{"compound": "SnGe3S4", "space_group": "Pm", "system": "+2.4% biaxial strain in the (001) plane, other dimensions held", "method": "r²SCAN+rVV10", "computed direct band gap [eV]": 1.674, "experimental value": "Ge0.75Sn0.25S (Pnma): smallest direct gap 1.43 eV (nanostructure, diffuse reflectance)"}
{"compound": "NaLi2ScP2", "space_group": "P-3m1, trigonal", "method": "PET-OMat-S+D3(BJ) (machine-learned potential)", "formation energy [eV/atom]": -0.9}
{"compound": "BaSr3ZnCd", "space_group": "Amm2, orthorhombic", "method": "r²SCAN+SOC", "formation energy [eV/atom]": -0.2}
{"compound": "BaSn2O3", "space_group": "C2/c, monoclinic", "method": "DFT (PBEsol)", "remark": "without LO-TO splitting", "highest Γ-point phonon frequency [1/cm]": 597}